First-principles data

Within HSE06 hybrid DFT, CdCaSrAsSb (Cmc2₁) (+2% [100] uniaxial strain, lateral dimensions fixed) is found to have an avg. NN distance rNN of 2.909 Å, a minimum first-shell distance around Sb of 2.949 Å and a largest Sb–ligand distance in the first coordination shell of 3.427 Å. Within PET-OMat-S (machine-learned potential), NiAuFe (I4mm) is found to have a heat of formation of 0.1 eV/atom. GaNbO4 (F-43m) was studied in DFT (PBEsol), where its bulk modulus B equals 91 GPa. Within DFT (PBEsol), ZnAu₂Sc (P4/mmm) is found to have a Debye characteristic temperature from elastic data of 210.6 K. Within PBEsol+D3(BJ), InCsBr₃ (Imm2) (remark: doubtful: it includes the strain energy of another functional's geometry) is found to have a heat of formation of -1.4 eV/atom. Within DFT-LDA, Rb₂TeS₂ (Cmc2₁) (biaxially strained by +2% in the (001) plane) is found to have an average volume per atom of 30 Å^3/atom. W₃As₄ (I4/mmm) was studied in DFT (PBEsol), where its bulk modulus B equals 159 GPa. Within MACE-MPA-0 (machine-learned potential), PbSnCd₂Sb₄ (I4̄) is found to have a G_Hill of 10.55 GPa, an E_Hill of 29.00 GPa, an ω_max(Γ) of the simulation cell of 166.3 cm^-1, an enthalpy of mixing ΔH_mix from the I4̄2d end members CdSnSb₂ and CdPbSb₂ of -4.554 meV/atom, a polycrystalline Poisson's ratio ν (Hill average) of 0.375 and a longitudinal acoustic velocity (polycrystalline average) of 2.987 km/s. Within PET-OMat-S (machine-learned potential), Ni₃Ba (R3̄m) (-2% [0001] uniaxial strain) is found to have a lowest optical phonon frequency at Γ (imaginary shown as negative) of 50.25 cm^-1. Within r2SCAN meta-GGA, ordered In₀.₂Al₀.₈Sb (Imm2) is found to have a calculated electronic band gap of 1.3 eV. Within N12, copper zinc tin sulfide (I4̄2m) (+2.25% [100] uniaxial strain) is found to have an energy difference ΔE with respect to the unstrained lattice of 1.530 meV/atom and an applied uniaxial stress (σ > 0 for tension) of 1.249 GPa. Within r2SCAN meta-GGA, InCrHf₂ (P4/mmm) (+2.4% [100] uniaxial strain) (remark: doubtful: differences from other cells or methods may come from unequal k-meshes, smearings or other settings; without LO-TO splitting) is found to have a top zone-centre optical mode of 216 cm^-1. Within r2SCAN meta-GGA, Al₂Ga₂B₃Sb₇ (I4̄m2) is found to have a heat of formation of 0.2 eV/atom. Within DFT (PBEsol), SnMg₂SiN₄ (I4̄2m) (-4.5% [100] uniaxial strain, lateral dimensions fixed) is found to have a lowest optical phonon frequency at Γ (imaginary shown as negative) of 191.4 cm^-1, a mean high-frequency relative permittivity of 5.275 and a n_avg (long-wavelength limit, mean over directions) of 2.297. SnAgPdHf (F4̄3m) was studied in HSE06 hybrid DFT, where its calculated electronic band gap equals 0.0 eV. Within DFT-LDA, TlY₂CsTe₄ (P6̄m2) is found to have a bulk modulus B of 37 GPa. SnTi₃O₈ (P4̄3m) (with the lattice vectors of Zr₃SnO₈) was studied in HSE12s+SOC, where its calculated Eg (direct) equals 3.825 eV. Within DFT (PBEsol), Sc2Zn3Al (Cm) is found to have a bulk modulus B of 86 GPa. InAgAuMg (F4̄3m) (with the lattice vectors of MgIrAgIn) was studied in DFT (PBEsol), where its calculated electronic band gap equals 0.0 eV. V₂NiTe₄ (C2/m) was studied in HSE06 hybrid DFT, where its calculated electronic band gap equals 0.0 eV. Within DFT (PBEsol), Ga2Se2Te (I41md) is found to have a lowest optical phonon frequency at Γ (imaginary shown as negative) of 38.30 cm^-1. AgHf (Pmma) was studied in PET-OMAD-S (machine-learned potential), where its G_Hill equals 27.87 GPa, its E_Hill equals 77.63 GPa, its polycrystalline Poisson's ratio ν (Hill average) equals 0.393, its longitudinal acoustic velocity (polycrystalline average) equals 3.529 km/s, its S-wave velocity of the polycrystalline material equals 1.483 km/s and its Debye characteristic temperature from elastic data equals 187.9 K. In3AlP4 (R3m) (+0.75% shear strain between [11-20] and [0001]) was studied in mBEEF, where its calculated electronic band gap equals 1.7 eV. When In3AlP4 (alloy, P63mc) is measured, the band gap is 2.05 eV (nanostructure, 300 K, cathodoluminescence). Within optB88-vdW, ZrYP₂ (R3̄m) is found to have a lowest optical phonon frequency at Γ (imaginary shown as negative) of 139.3 cm^-1.